We ran CHGNet 0.3.0 (machine-learned potential) on Ni (Fm-3m) and found that its volume is 10.8 Å³ per atom. Experiment gives Ni (Fm-3m) a volume of 10.94 Å³/atom (293 K, diffraction).